## Zn2SiS4 [I-42m]
B3LYP results
calculated direct band gap: 4.29 eV
density: 3.09 g/cm3
energy relative to the most stable decomposition products: 26 meV per atom

## orthorhombic Hg2TlCsSe4 [I222, orthorhombic]
HSE06 results
calculated direct band gap: 2.20 eV
calculated E_g^SOC: 2.04 eV
density: 5.99 g/cm3
energy relative to the most stable decomposition products: 4 meV per atom

## thortveitite-type zinc pyrovanadate
HSE06 results
calculated direct band gap: 3.80 eV

## hexagonal LaHBr2 [P6_3/mmc, hexagonal]
HSE06+D3 results
calculated direct band gap: 4.85 eV
density: 5.16 g/cm3
energy relative to the most stable decomposition products: -42 meV per atom

## cubic Sc4C3 [I-43d, cubic]
HSE06 results
calculated direct band gap: 1.01 eV

## tetragonal barium calcium tungstate [I4/m, tetragonal]
HSE06 results
calculated direct band gap: 4.38 eV
calculated E_g^SOC: 4.35 eV
expt.: band gap 3.6 eV (powder, diffuse reflectance), optical gap 3.6 eV (at room temperature, from the onset of optical absorption)

## tetragonal AlAu2BS4 [I-4, tetragonal]
HSE06 results
calculated direct band gap: 2.20 eV

## tetragonal SnPb3Te4 [P4/mmm, tetragonal]
HSE06 results
calculated direct band gap: 0.65 eV

## Cs6Ni5F16 [Cmce]
HSE06 results
calculated direct band gap: 6.22 eV

## beta-beryllium nitride
HSE06 results
calculated direct band gap: 6.11 eV
expt.: Be3N2 (Ia-3): band gap 3.8 eV (film, ellipsometry)

## ilmenite-type LiNbO3 [R-3]
HSE06+D3 results
calculated direct band gap: 5.60 eV
calculated E_g^SOC: 5.60 eV
density: 4.61 g/cm3
energy relative to the most stable decomposition products: 38 meV per atom
expt.: LiNbO3 (R3c): smallest direct gap 4.0 eV (single crystal, 298 K, direct transition), band gap 4.0 eV (approximate value), density 4.63 g/cm³ (single crystal)

## tetragonal SnCdAg2Te4 [I-4, tetragonal]
HSE06 results
calculated direct band gap: 0.77 eV

## rhombohedral PtBa4O6 [R-3c, rhombohedral]
r2SCAN0 results
calculated direct band gap: 4.51 eV
density: 7.36 g/cm3
energy relative to the most stable decomposition products: -28 meV per atom

## orthorhombic Mg2OS [Pmmn, orthorhombic]
HSE06 results
calculated direct band gap: 4.39 eV
density: 2.90 g/cm3
energy relative to the most stable decomposition products: 62 meV per atom

## rhombohedral Mn3NiMgO8 [R-3m, rhombohedral]
r2SCAN+U results
calculated direct band gap: 2.43 eV

## monoclinic SnHgCu2SeS3 [Cm, monoclinic]
HSE06 results
calculated direct band gap: 0.62 eV